Crystal & Symmetry & System & Method & Result & experimental value \\
\hline
HgSnI2 & P-3m1, no. 164 & - & r2SCAN+rVV10 & volume 47.4 Å³ per atom & - \\
Be2W2BN5 & R3m, no. 160 & - & r2SCAN & density-of-states mass of the electrons 5.60 mₑ; electron mass in the lightest direction 0.85 mₑ; electron mass in the heaviest direction 2.11 mₑ; electrons' distance to the next band at their edge 0.47 eV; density-of-states mass of the holes 0.53 mₑ; hole mass in the lightest direction 0.47 mₑ & - \\
Cs2LiScI6 & P-3m1, no. 164 & - & HSE06 & theoretical band gap 3.27 eV & - \\
Nb2WO7F & Cmmm, no. 65 & - & r2SCAN+rVV10 & density 6.40 g/cm³; energy above competing phases 14 meV/atom; cohesive energy 6.66 eV/atom; states at Fermi level 0.21 per eV per atom & - \\
AcGeTe6 & Cm, no. 8 & - & r2SCAN+D4 & theoretical band gap 0.00 eV & - \\
NaTaOCl4 & C2 & - & r2SCAN, of the electrons alone, at long wavelengths & birefringence 0.133; refractive index 1.890 & - \\
RuIr2Be & P4/mmm, no. 123 & - & r2SCAN & depth of absorption at 30.4 nm by TDDFT 15.7 nm; depth of absorption at 58.4 nm by TDDFT 4.2 nm; reflectance at 30.4 nm by TDDFT 1.75 %; reflectance at 58.4 nm by TDDFT 31.3 % & - \\
CaHgO2 & R-3m, no. 166 & - & HSE06 & electronic permittivity 3.60; lowest optical vibration at Γ 121 cm⁻¹; highest vibration at Γ, with the longitudinal shift 748 cm⁻¹ & - \\
As8O13 & R3m & gap: G0W0 & the Bethe-Salpeter equation (on r2SCAN's bands, from G0W0's gap) & theoretical photon energy of the first bright exciton (counted from G0W0's gap) 5.10 eV & - \\
K5V3F20 & P21/c, no. 14 & - & HSE06 & theoretical band gap 3.51 eV & - \\
Sr2BN2Br & R-3m, no. 166 & - & optB86b-vdW & volume 21.4 Å³ per atom & - \\
RbNaAu & Pnma, no. 62 & - & r2SCAN & volume 33.2 Å³ per atom & - \\
LiInSb & F-43m, no. 216 & - & r2SCAN & width of the hyperbolic range of photon energy 0.00 eV; chroma C* 11; lightness L* 74; redness a* 1; yellowness b* -11; least plasma energy over polarisations 3.83 eV & - \\
ZrNbB2 & Amm2 & - & PBE & density 6.84 g/cm³; energy above competing phases 47 meV/atom; cohesive energy 7.16 eV/atom; states at Fermi level 0.37 per eV per atom & - \\
SbS3F5 & C2, no. 5 & - & r2SCAN+D4 & volume 19.4 Å³ per atom & - \\
LiAuF2 & R-3m, no. 166 & - & r2SCAN & volume 11.9 Å³ per atom & - \\
Be4Al3B4 & I4/mmm, no. 139 & - & isotropic Eliashberg theory in PBEsol & superconducting temperature by isotropic Eliashberg theory 1.2 K & - \\
CsRbSn4 & F-43m & - & r2SCAN & net moment 0.00 μB per atom & - \\
LuTe (lutetium monotelluride) & P-6m2, no. 187 & - & r2SCAN+rVV10 & net moment 0.40 μB per atom & - \\
MnFe2 & I4/mmm, no. 139 & - & r2SCAN & largest atomic moment 3.25 μB; magnetisation 0.00 T; size of the spin polarisation at Fermi level 0.0 %; lead of parallel spins over the best other order -31 meV per magnetic atom & - \\
RhGa3 & Cmcm & - & r2SCAN+D4 & volume 15.1 Å³ per atom & RhGa3 (Cmc21): volume 15.56 Å³/atom (diffraction) \\
ThTe (thorium monotelluride) & P63/mmc, no. 194 & - & r2SCAN+rVV10 & density 9.56 g/cm³; cohesive energy 5.61 eV/atom; states at Fermi level 0.872 per eV per atom & ThTe (CsCl type, Pm-3m): density 10.61 g/cm³ (X-ray density) \\
NaAlI4 (sodium tetraiodoaluminate) & I-4, no. 82 & - & r2SCAN+rVV10 & energy of formation -0.97 eV per atom & - \\
In9Ta4F24 & P-1, no. 2 & non-spin-polarized & r2SCAN+rVV10 & density 5.74 g/cm³; cohesive energy 4.80 eV/atom; states at Fermi level 0.08 per eV per atom & - \\